Simulation summary

Q: What does optB88-vdW give for Ge2O6Sn in P1 (P1 order with 67% unlike pairs)?
A: The volume is 14.5 Å³ per atom.

Task: estimate the MACE-MPA-0+D3(BJ) (machine-learned potential) result for YTaO4 (yttrium tantalate) in I-4m2.
Answer: volume 15.0 Å³ per atom
In the lab, YTaO4 (P2/c) shows a volume of 12.25 Å³/atom (diffraction).